Benchmark for TbPd2Sn (Fm-3m)

Volume: calculated: GGA-PBEsol 18.77 Å³/atom; PET-OMat-S (machine-learned potential) 19.72 Å³/atom; r²SCAN 19.27 Å³/atom | expt.: 19.10 Å³/atom (diffraction)
Lattice constant a: calculated: GGA-PBEsol 6.697 Å | expt.: 6.736 Å (diffraction)